| Formula | Symmetry | System | Functional | Result | lab value |
|---|---|---|---|---|---|
| InGaSe$_{2}$ | #160 | +3% uniaxial strain along [1-100] | DFT (LDA) | lowest optical-branch frequency at the BZ center (negative for an imaginary mode) 46.44 1/cm | - |
| LaPdSn | #216 | - | DFT (LDA) | lowest optical-branch frequency at the BZ center (negative for an imaginary mode) 102.8 1/cm | - |
| ZrN | #194 | +1% uniaxial strain along [0001], other dimensions held | DFT (PBEsol) | lowest optical-branch frequency at the BZ center (negative for an imaginary mode) 174.9 1/cm | - |
| cubic BaZrO$_{3}$ | #221 | - | SevenNet-0 (machine-learned potential) | lowest optical-branch frequency at the BZ center (negative for an imaginary mode) 83.11 1/cm | - |
| Co$_{2}$PtPd | #99 | - | SevenNet-l3i5 (machine-learned potential) | lowest optical-branch frequency at the BZ center (negative for an imaginary mode) 34.44 1/cm | - |
| α-Zr | P63/mmc | -1.2% biaxial strain in the (0001) plane | DFT (LDA) | lowest optical-branch frequency at the BZ center (negative for an imaginary mode) 42.71 1/cm | - |
| InBP2 | P3m1 | - | DFT (r2SCAN) | lowest optical-branch frequency at the BZ center (negative for an imaginary mode) 88.69 1/cm | - |
| Hf2TiMoSi4 | Pm | - | SevenNet-l3i5 (machine-learned potential) | lowest optical-branch frequency at the BZ center (negative for an imaginary mode) 102.6 1/cm | - |
| Ba$_{2}$TiPbO$_{6}$ | #123 | - | DFT (PBE) | lowest optical-branch frequency at the BZ center (negative for an imaginary mode) -318.5 1/cm | - |
| zinc-blende AlAs | #216 | +2.4% uniaxial strain along [001], other dimensions held | DFT (PBE) | lowest optical-branch frequency at the BZ center (negative for an imaginary mode) 335.9 1/cm; ε$_{∞}$ (isotropic average) 9.738; long-wavelength refractive index n$_{∞}$ averaged over polarisation directions 3.121 | unstrained AlAs (F-43m): electronic permittivity 8.16 (300 K), refractive index 2.97 (at 900 nm) |
| rock-salt AgCl | #225 | -3% biaxial strain in the (110) plane | DFT (PBEsol) | lowest optical-branch frequency at the BZ center (negative for an imaginary mode) 88.15 1/cm; ε$_{∞}$ (isotropic average) 5.521; long-wavelength refractive index n$_{∞}$ averaged over polarisation directions 2.350 | unstrained AgCl (Fm-3m): electronic permittivity 3.97, refractive index 2 |
| wurtzite GaN | P63mc | at 10 GPa | Tersoff (force field) | lowest optical-branch frequency at the BZ center (negative for an imaginary mode) 151.1 1/cm | - |
| VS$_{2}$ | - | nanosheet, +3% uniaxial strain in its plane, at right angles to a shortest lattice vector, other dimensions held | DFT (LDA) | lowest optical-branch frequency at the BZ center (negative for an imaginary mode) 246.2 1/cm | - |
| CaSrHf$_{2}$O$_{6}$ | #123 | - | SevenNet-0 (machine-learned potential) | lowest optical-branch frequency at the BZ center (negative for an imaginary mode) -182.4 1/cm | - |
| Ni$_{2}$Si | #225 | - | DFT (LDA) | lowest optical-branch frequency at the BZ center (negative for an imaginary mode) 254.5 1/cm | - |
| orthorhombic FeS$_{2}$ | - | -1% biaxial strain in the (001) plane | DFT (PBE) | lowest optical-branch frequency at the BZ center (negative for an imaginary mode) 204.2 1/cm | - |
| Nb2AsP | Imm2 | +0.5% uniaxial strain along [100] | DFT (PBE) | lowest optical-branch frequency at the BZ center (negative for an imaginary mode) 153.7 1/cm | - |
| In$_{3}$PAs$_{2}$ | #186 | - | GFN1-xTB (tight binding) | lowest optical-branch frequency at the BZ center (negative for an imaginary mode) 18.49 1/cm | - |
| wurtzite MgTe | P63mc | -2.4% biaxial strain in the (0001) plane | DFT (PBEsol) | lowest optical-branch frequency at the BZ center (negative for an imaginary mode) 33.27 1/cm; ε$_{∞}$ (isotropic average) 5.609; long-wavelength refractive index n$_{∞}$ averaged over polarisation directions 2.368; Δn (n$_{e}$ − n$_{o}$) 0.029 | - |
| rutile TiO$_{2}$ | #136 | +1% biaxial strain in the (001) plane, other dimensions held | revPBE | lowest optical-branch frequency at the BZ center (negative for an imaginary mode) -169.4 1/cm; ε$_{∞}$ (isotropic average) 7.787; long-wavelength refractive index n$_{∞}$ averaged over polarisation directions 2.791 | unstrained TiO2 (rutile, P42/mnm): electronic permittivity 7.37 (weighted mean over directions), refractive index 2.903 (at 589 nm, higher of two principal indices) |
| InAlP$_{2}$ | #26 | - | DFT (PBEsol) | lowest optical-branch frequency at the BZ center (negative for an imaginary mode) 52.56 1/cm; ε$_{∞}$ (isotropic average) 9.438; long-wavelength refractive index n$_{∞}$ averaged over polarisation directions 3.072 | InAlP2 (alloy, F-43m): refractive index 2.9251 (film, at 1735.21 nm, spectroscopic ellipsometry at 1.735 µm) |
| Sb$_{2}$Te$_{3}$ | #166 | +1.5% biaxial strain in the (0001) plane | PET-MAD-S 1.6+D3(BJ) (machine-learned potential) | lowest optical-branch frequency at the BZ center (negative for an imaginary mode) 50.15 1/cm | - |
| Hf$_{2}$PbSiO$_{8}$ | #119 | - | MACE-MPA-0+D3(BJ) (machine-learned potential) | lowest optical-branch frequency at the BZ center (negative for an imaginary mode) -41.16 1/cm | - |
| 10H-SiC | #156 | +1.2% biaxial strain in the (0001) plane | DFT (PBEsol) | lowest optical-branch frequency at the BZ center (negative for an imaginary mode) 89.66 1/cm; ε$_{∞}$ (isotropic average) 7.244 | unstrained SiC (phase not stated): electronic permittivity 6.7 (approximate) |